First-principles data

LaFe12B6 (lanthanum iron boride) (space group R-3m) was studied in PBE, where its volume equals 10.5 Å³/atom.

Within rVV10, Ga2AlBN4 (space group Cm) (at 4.5 GPa) is found to have a mean electron effective mass of 0.29 m_e.

ordered Sn0.25Ge0.75 (space group P3m1) was studied in LDA, where its lowest optical phonon at the zone centre (negative if imaginary) equals 41.70 cm⁻¹.

ordered Cd0.875Zn0.125Se (space group P3m1) (+2.4% shear strain between [11-20] and [0001]) was studied in PBEsol, where its calculated band gap equals 0.52 eV.

HgF2 (mercuric fluoride) (space group P4_2/mnm) was studied in PET-MAD-S 1.6+D3(BJ) (machine-learned potential), where its volume equals 16.6 Å³/atom. Experiment gives HgF2 (Fm-3m) a volume of 14.17 Å³/atom (diffraction).

Within PBEsol, HfWO5 (space group Pm) (+2% biaxial strain in the (001) plane) is found to have a lattice constant a of 3.952 Å, a lattice constant b of 3.871 Å, a lattice constant c of 6.535 Å, a density of 7.469 g/cm³, a mean distance to the nearest neighbour of 1.901 Å and a shortest distance from O to its first shell of neighbours of 1.796 Å.

Within revTPSS, MgSn2O3 (space group P3m1) (remark: doubtful: the gap is so narrow that the bands may be inverted) is found to have a mean electron effective mass of 0.44 m_e.

Within PBE, ordered CsPbCl1.5I0.5Br (space group Pmm2) (-1% biaxial strain in the (001) plane) is found to have a hole mass (harmonic mean over directions) of 0.193 m_e.

ordered Sn0.25Si0.75O2 (space group Cmmm) was studied in PBEsol, where its lattice constant a equals 6.040 Å, its lattice constant b equals 6.222 Å, its lattice constant c equals 5.673 Å, its density equals 5.156 g/cm³, its mean distance to the nearest neighbour equals 1.809 Å and its shortest distance from Si to its first shell of neighbours equals 1.766 Å.

Within HSE06@PBE, Cd6SSe2Te3 (space group Cm) is found to have a calculated band gap of 0.96 eV.

SrFBr (space group P6_3/mmc) was studied in PBEsol, where its formation energy equals -3.13 eV/atom.

ordered Cd0.5Zn0.5O (space group Pmc2_1) (+2.25% biaxial strain in the (010) plane) was studied in PBE+D3(BJ), where its lowest optical phonon at the zone centre (negative if imaginary) equals 49.87 cm⁻¹.

Within LAK, LuScSi2O7 (space group C2) (remark: doubtful: it includes the strain energy of another functional's geometry) is found to have a formation energy of -3.52 eV/atom.

LiMnPO4 (space group Pnma) (-2.4% biaxial strain in the (001) plane) was studied in PBE, where its volume equals 10.7 Å³/atom. In the lab, unstrained LiMnPO4 (Pnma) shows a volume of 10.81 Å³/atom (diffraction).

chalcopyrite magnesium silicon nitride (space group I-42d) was studied in PBEsol (remark: without LO-TO splitting), where its highest zone-center phonon frequency equals 866 cm-1. When MgSiN2 (wurtzite-derived orthorhombic, Pna21) is measured, the highest zone-centre phonon is 1026 cm⁻¹ (powder, Raman).

Within PBEsol, BaSrTi2O6 (space group Imm2) is found to have a volume of 12.3 Å³/atom.

GePb2C2 (space group R3m) was studied in LDA, where its volume equals 18.5 Å³/atom.

Within r²SCAN+rVV10, h-boron nitride (+1% uniaxial strain along [0001]) is found to have a mean transverse strain of 0.003 %.

Within LDA, Sc2GaAlO6 (space group P-6m2) (-1% biaxial strain in the (0001) plane) is found to have a volume of 10.3 Å³/atom.

Within PBEsol, ordered CuSn0.5Ge0.5O3 (space group R3) is found to have a density of 6.660 g/cm³, a mean distance to the nearest neighbour of 1.955 Å, a lattice constant a of 5.117 Å, a lattice constant c of 13.67 Å and a mean distance from the Cu site to its 3 nearest neighbours of 2.020 Å.

Within PET-OMat-S (machine-learned potential), CoNi2B3 (space group Amm2) is found to have a lowest optical phonon at the zone centre (negative if imaginary) of 135.1 cm⁻¹.

Sn3S2Se (space group C2/m) (+2% uniaxial strain along [001]) was studied in HSE06@PBE, where its calculated band gap equals 0.61 eV.

Within LDA, ordered In0.5Ga0.5P0.5Sb0.5 (space group R3m) is found to have a density of states within about 0.2 eV of the Fermi level of 0.154 states/eV per atom and a mean Fermi velocity of 3.876 10⁵ m/s.

ordered Ga0.5Al0.5As (space group P3m1) was studied in SevenNet-l3i5+D3(BJ) (machine-learned potential), where its bulk modulus equals 67 GPa.

LiAsF6 (lithium hexafluoroarsenate) (space group R-3) was studied in PBEsol, where its lattice constant c equals 13.19 Å, its density equals 3.318 g/cm³, its mean distance to the nearest neighbour equals 1.804 Å, its shortest distance from As to its first shell of neighbours equals 1.770 Å and its longest distance from As to its first shell of neighbours equals 1.770 Å. Measurements on it find a = 5.016, c = 13.028 Å (powder XRD).

Within PBEsol, Zr3NbC4 (zirconium niobium carbide) (space group Pm-3m) is found to have a density of 7.024 g/cm³, a mean distance to the nearest neighbour of 2.305 Å, a lattice constant a of 4.611 Å and a mean distance from the Nb site to its 6 nearest neighbours of 2.305 Å.

Within r²SCAN, Sn3In2O6 (space group I4/mmm) is found to have a hole mass (harmonic mean over directions) of 0.665 m_e.

Within GFN1-xTB (tight binding), ordered Si3.5Ge0.5C3 (space group R3m) (at 4 GPa) (remark: doubtful: the k-mesh, or the interpolation on it, may be too coarse) is found to have a density of states within about 0.4 eV of the Fermi level of 0.160 states/eV per atom.

Within PET-OMat-S (machine-learned potential), TiSiC2 (space group Cm) (-2.4% biaxial strain in the (001) plane) is found to have a volume of 11.5 Å³/atom.

Within PET-OMAD-S (machine-learned potential), a sheet of SnGeSSe (+2% biaxial strain in its plane) is found to have an energy relative to the unstrained cell of 5.384 meV/atom and a mean in-plane stress, positive in tension of 0.932 N/m.

Within r²SCAN, LuGdO3 (lutetium gadolinium oxide) (space group P3m1) (on the lattice of LaGdO3) is found to have a net magnetic moment of 1.40 μB/atom.

δ-AuSn (+1% uniaxial strain along [11-20]) was studied in PET-MAD-S 1.6 (machine-learned potential), where its lowest optical phonon at the zone centre (negative if imaginary) equals 44.11 cm⁻¹.